Simulation summary

A15 Fe; r2SCAN; length of lattice vector a 4.578 Å; mass density 7.733 g cm⁻³; average distance from each atom to its closest neighbor 2.356 Å; vs measured: Fe (α (bcc), Im-3m): density 7.85 g/cm³
VCrPt$_6$ intermetallic in P4/mmm, no. 123, +0.75% biaxial strain parallel to (001); r2SCAN; length of lattice vector a 5.543 Å; unit cell dimension c 3.873 Å; mass density 17.77 g cm⁻³; average distance from each atom to its closest neighbor 2.744 Å; shortest Cr–neighbor distance in the first coordination shell 2.771 Å; d$_{max}$ from Cr to its first coordination shell 2.774 Å
KMnVF$_6$ (potassium manganese vanadium fluoride) in P312, no. 149, -3% biaxial strain parallel to (0001); HSE06; length of lattice vector a 5.332 Å; unit cell dimension c 5.843 Å; mass density 2.990 g cm⁻³; average distance from each atom to its closest neighbor 2.041 Å; shortest F–neighbor distance in the first coordination shell 1.941 Å; d$_{max}$ from F to its first coordination shell 2.110 Å
Ca$_2$Zn$_4$AlGa$_3$ intermetallic in C222, no. 21; PBEsol (remark: doubtful: the k-mesh, or the interpolation on it, may be too coarse); length of lattice vector a 5.725 Å; unit cell dimension c 5.759 Å
PdNiGe$_2$ (palladium nickel germanide) in P2$_1$/m, no. 11, 3 GPa; r2SCAN; length of lattice vector a 5.514 Å; b 3.492 Å; unit cell dimension c 6.006 Å; mass density 8.914 g cm⁻³; average distance from each atom to its closest neighbor 2.381 Å; shortest Pd–neighbor distance in the first coordination shell 2.486 Å
CS2 in Pnma, at 0.5 GPa; HSE06+D3; length of lattice vector a 8.718 Å; b 6.595 Å; unit cell dimension c 5.611 Å; mass density 1.568 g cm⁻³; average distance from each atom to its closest neighbor 1.541 Å; shortest S–neighbor distance in the first coordination shell 1.541 Å; vs measured: CS2 (phase not stated) at ambient pressure: density 1.5539 g/cm³ (157.5 K)
TaW$_7$ intermetallic in C2/m, no. 12, uniaxial strain ε = -0.8% along [100]; r2SCAN; length of lattice vector a 5.466 Å; b 9.025 Å; unit cell dimension c 5.288 Å; mass density 18.97 g cm⁻³; average distance from each atom to its closest neighbor 2.732 Å; shortest W–neighbor distance in the first coordination shell 2.729 Å
PdPtNi$_2$Si$_4$ (palladium platinum nickel silicide) in P1, no. 1; r2SCAN; length of lattice vector a 3.451 Å; b 5.327 Å; unit cell dimension c 5.855 Å; mass density 8.195 g cm⁻³; average distance from each atom to its closest neighbor 2.329 Å
Ba2CdS3 in Pnma; r2SCAN; length of lattice vector a 8.985 Å; b 4.367 Å; unit cell dimension c 17.38 Å; mass density 4.707 g cm⁻³; average distance from each atom to its closest neighbor 2.757 Å; vs measured: a = 8.915, b = 4.336, c = 17.244 Å (on the paper's own axes)
AlB2 in P6/mmm; r2SCAN; length of lattice vector a 2.994 Å; unit cell dimension c 3.267 Å; mass density 3.181 g cm⁻³; average distance from each atom to its closest neighbor 1.945 Å; shortest B–neighbor distance in the first coordination shell 1.729 Å; d$_{max}$ from B to its first coordination shell 1.729 Å; vs measured: a = 3.003, c = 3.251 Å (hexagonal), density 3.19 g/cm³ (hexagonal, X-ray)
Hf$_4$TiMo intermetallic in Amm2, no. 38, 8 GPa; r2SCAN; length of lattice vector a 3.274 Å; b 4.754 Å; unit cell dimension c 14.74 Å; mass density 12.41 g cm⁻³; average distance from each atom to its closest neighbor 2.804 Å; shortest Mo–neighbor distance in the first coordination shell 2.684 Å
ScHfTi$_2$N$_4$ (scandium hafnium titanium nitride) in P2/m, no. 10; r2SCAN; length of lattice vector a 5.351 Å; b 3.098 Å; unit cell dimension c 5.360 Å; mass density 7.437 g cm⁻³; average distance from each atom to its closest neighbor 2.170 Å; angle between the a and c axes of the conventional cell 109.5 deg